{"formula": "Mg4IrCu", "sg": "P4/mmm, tetragonal", "xc": "PET-OMat-S (machine-learned potential)", "lowest optical-branch frequency at the BZ center (negative for an imaginary mode) [cm^-1]": 60.06}
{"formula": "Pt3Pd", "sg": "P63/mmc", "case": "(0001) surface, 4.6 Å film", "xc": "LDA", "DOS near E_F (about ±0.2 eV) [states/eV per atom]": 2.035}
{"formula": "Ga8P3As2Sb3", "sg": "P3m1, trigonal", "case": "neutral Ga_Sb (site 3 of 3), 48-atom cell, from the pure elements", "xc": "OFR2", "remark": "doubtful: it includes the strain energy of another functional's geometry", "ΔE_f [eV]": 0.7}
{"formula": "Co3Pt2Ni4", "case": "film, in (100) orientation,, about 11 Å thick (on the ordered crystal's own axes), with Cu for the outermost Ni", "xc": "HSE", "magnetization M [μB per atom]": 1.1}
{"formula": "NbRh", "sg": "Pmma, orthorhombic", "case": "(110) slab, 7.8 Å film", "xc": "r2SCAN+rVV10", "remark": "doubtful: it includes the strain energy of another functional's geometry", "surface energy [J m-2]": 2.9}
{"formula": "WMo3Se6Te2", "sg": "Imm2", "case": "neutral Se vacancy (site 2 of 3), 24-atom cell, from the pure elements", "xc": "r²SCAN", "remark": "doubtful: it includes the strain energy of another functional's geometry", "ΔE_f [eV]": 3.3}
{"formula": "Sc2CuGe2", "sg": "C2/m", "case": "(010) surface, 4.0 Å film", "xc": "GGA-PBEsol", "DOS near E_F (about ±0.2 eV) [states/eV per atom]": 0.772}
{"formula": "Ti2MnS6", "sg": "C2/m, monoclinic", "xc": "r2SCAN+rVV10", "crystal density [g cm⁻³]": 3.330, "average nearest-neighbor distance [angstrom]": 2.378, "lattice parameter a [angstrom]": 12.87, "b-axis length [angstrom]": 3.395, "lattice constant c [angstrom]": 8.225, "angle between the a and c axes of the conventional cell [degrees]": 107.8}
{"formula": "Mg5Zn", "sg": "R32, rhombohedral", "case": "Hg_Zn, 1 in 8", "xc": "WC", "remark": "doubtful: it includes the strain energy of another functional's geometry", "substitution energy [eV]": -1.2}
{"formula": "Hf2Nb4CN5", "sg": "P3m1, trigonal", "case": "neutral v_Nb (site 4 of 4), 48-atom cell, from the pure elements", "xc": "rMS-RPBEl", "remark": "doubtful: it includes the strain energy of another functional's geometry", "ΔE_f [eV]": 2.4}
{"formula": "MgTe2", "sg": "Pnnm", "xc": "r²SCAN", "mean atomic volume [Å³/atom]": 31, "measured": "MgTe2 (Pa-3): volume 28.89 Å³/atom (diffraction)"}
{"formula": "AgCu2Al", "sg": "Pmmn, orthorhombic", "case": "(100) slab, 12.9 Å film", "xc": "vdW-DF-C09", "surface energy [J m-2]": 1.7}